Computed values

NaFeO2 [Pna2_1]
functional: PBE
magnetic moment: 0.00 μB/atom
observed: NaFeO2 (R-3m): saturation moment per atom = 1.25 μB (in a saturating field, pulsed-field magnetization to 25 T)

Y3Cu3As4 [R-3m]
functional: r²SCAN+rVV10
volume: 19.3 Å³/atom

Bi2S3 [Pnma]
functional: HSE06+D3
volume: 23.5 Å³/atom
observed: volume = 25.11 Å³/atom (diffraction)

ScMgTl [P6_3/mmc]
functional: r²SCAN
formation energy: -0.28 eV/atom